r2SCAN+D3(BJ)+SOC gives trigonal HgZn3Se2Te2 in P3m1 a volume of 26.7 Å³/atom.
PET-OMAD-S (machine-learned potential) gives ScS in P-6m2 a volume of 17.4 Å³/atom. As measured, ScS (Fm-3m) has a volume of 17.23 Å³/atom (diffraction).
PBEsol predicts that Hf2CN in Pmmn has a volume of 11.8 Å³/atom.
SevenNet-0 (machine-learned potential) predicts that Zr2NbC in P-6m2 has a volume of 17.7 Å³/atom.
optB88-vdW predicts that HfTiMoPd in P4mm has a volume of 17.1 Å³/atom.
r2SCAN-L gives hexagonal TiAg3 in P6_3/mmc (biaxial ε_∥ = -2%, (0001) plane) (remark: doubtful) a volume of 17.2 Å³/atom.
PET-MAD-S 1.6 (machine-learned potential) predicts that orthorhombic BaTeI in Immm has a volume of 44.5 Å³/atom.
r2SCAN gives trigonal FeCo2Ir6 in P-31m (remark: not the ground state) a volume of 13.4 Å³/atom.
HSE06 gives scheelite-type NaBiW2O8 in I-4 a volume of 13.4 Å³/atom.
r2SCAN+rVV10 gives trigonal SnBi4Se7 in P-3m1 a volume of 28.6 Å³/atom.
PBEsol gives tetragonal CaRhAl5 in P4/mmm a volume of 17.9 Å³/atom.
SevenNet-0 (machine-learned potential) gives Sc3O in R-3c a volume of 18.0 Å³/atom.